Calculated properties

Q: What does DFT-PBE give for LiMn₆P₄ (R3̄m)?
A: The ΔEf is -0.4 eV atom⁻¹.

Task: estimate the SevenNet-l3i5 (machine-learned potential) result for EuMg2Bi2 (P-3m1).
Answer: ΔEf -0.6 eV atom⁻¹

Q: What does MACE-MPA-0 (machine-learned potential) give for Pb₂ZrSnSe₆ (Cm)?
A: The ΔEf is -0.6 eV atom⁻¹.

Q: What does DFT (LDA) give for NbMoSe₃Te (P3m1) (remark: doubtful: it includes the strain energy of another functional's geometry)?
A: The ΔEf is -0.7 eV atom⁻¹.

Task: estimate the DFT (LDA) result for Ta₂Nb₂TiWN₆ (P6̄) (remark: doubtful: it includes the strain energy of another functional's geometry).
Answer: ΔEf -1.4 eV atom⁻¹

Q: What does DFT-PBE give for GaAl₂NP₂ (Imm2)?
A: The ΔEf is -0.6 eV atom⁻¹.

Task: estimate the MACE-MPA-0 (machine-learned potential) result for AgGaHf₂O₆ (P4/mmm).
Answer: ΔEf -2.2 eV atom⁻¹

Task: estimate the PBE+D3(BJ) result for In₂AlN₂Sb (P3m1).
Answer: ΔEf -0.3 eV atom⁻¹

Q: What does MACE-MPA-0+D3(BJ) (machine-learned potential) give for ordered Sn₀.₇₅Si₀.₂₅O₂ (Cmmm) (Pmmm order with 50% unlike pairs)?
A: The ΔEf is -2.1 eV atom⁻¹.

Task: estimate the DFT (LDA) result for ordered Sn₀.₅Ge₀.₅Se₀.₅Te₀.₅ (R3m).
Answer: ΔEf -0.2 eV atom⁻¹

Task: estimate the DFT-PBEsol result for PbCaCu2Se4 (P4/mmm) (remark: doubtful: it includes the strain energy of another functional's geometry).
Answer: ΔEf -0.5 eV atom⁻¹

Q: What does MACE-MPA-0 (machine-learned potential) give for Ba₂SnTiO₆ (Amm2)?
A: The ΔEf is -2.8 eV atom⁻¹.

Task: estimate the DFT-r2SCAN result for HfZr₂TaSi₄ (Pmmm) (remark: doubtful: it includes the strain energy of another functional's geometry).
Answer: ΔEf -0.4 eV atom⁻¹

Q: What does DFT-PBEsol give for InBN₂ (P3m1)?
A: The ΔEf is 0.0 eV atom⁻¹.

Q: What does optB88-vdW give for Si₃CGe₂ (I4̄m2) (remark: doubtful: it includes the strain energy of another functional's geometry)?
A: The ΔEf is 0.3 eV atom⁻¹.

Q: What does DFT (LDA) give for boron phosphide (P6̄m2)?
A: The ΔEf is 0.0 eV atom⁻¹.
In the lab, BP (F-43m) shows a formation enthalpy of -115 kJ/mol (give or take 0.024, from β-rhombohedral boron and white phosphorus, at 298 K, by fluorine combustion calorimetry).

Q: What does BLYP give for MnBO3 (R-3) (remark: doubtful: it includes the strain energy of another functional's geometry)?
A: The ΔEf is -2.1 eV atom⁻¹.

Task: estimate the DFT-PBE result for Rb₄IrAuC₄ (P3̄m1).
Answer: ΔEf 0.1 eV atom⁻¹

Task: estimate the MACE-MPA-0 (machine-learned potential) result for HfNbO₄ (P4/mmm).
Answer: ΔEf -3.0 eV atom⁻¹

Task: estimate the DFT-PBEsol result for Pb₂RuNbO₆ (I4/m).
Answer: ΔEf -1.7 eV atom⁻¹

Q: What does PET-OMat-S (machine-learned potential) give for FeGe₂Te₂Se (P1) (remark: not the ground state)?
A: The ΔEf is 0.0 eV atom⁻¹.

Task: estimate the PW91 result for cubic strontium hafnate (Pm3̄m) (remark: doubtful: it includes the strain energy of another functional's geometry).
Answer: ΔEf -3.5 eV atom⁻¹
When SrHfO3 (monoclinic) is measured, the formation enthalpy is -1827 kJ/mol.

Task: estimate the DFT-PBEsol result for Zr₂CTe (P6₃/mmc).
Answer: ΔEf -1.0 eV atom⁻¹

Task: estimate the DFT-r2SCAN result for CuAlC2O6 (R-3) (remark: doubtful: it includes the strain energy of another functional's geometry).
Answer: ΔEf -1.7 eV atom⁻¹

Task: estimate the MACE-MPA-0 (machine-learned potential) result for Ru₄Pt₂NiAl₇ (P4mm).
Answer: ΔEf -0.8 eV atom⁻¹

Q: What does MACE-MPA-0 (machine-learned potential) give for Ca2TiRuO6 (I4/m)?
A: The ΔEf is -2.6 eV atom⁻¹.

Q: What does MACE-MPA-0 (machine-learned potential) give for Ni₄MnCu₃ (I4/mmm)?
A: The ΔEf is 0.0 eV atom⁻¹.

Q: What does PET-OMAD-S (machine-learned potential) give for In₃PAs₂ (Imm2)?
A: The ΔEf is -0.2 eV atom⁻¹.

Q: What does DFT-r2SCAN give for LiScCo₄Se₈ (F4̄3m)?
A: The ΔEf is -0.6 eV atom⁻¹.

Q: What does DFT-r2SCAN give for Zr2Ti3N5 (C2/m)?
A: The ΔEf is -1.9 eV atom⁻¹.

Q: What does DFT (LDA) give for Al₃V₂As₃ (R32) (remark: doubtful: it includes the strain energy of another functional's geometry)?
A: The ΔEf is -0.1 eV atom⁻¹.

Task: estimate the PET-OMat-S (machine-learned potential) result for Sc₅AlN₆ (C2/m).
Answer: ΔEf -1.8 eV atom⁻¹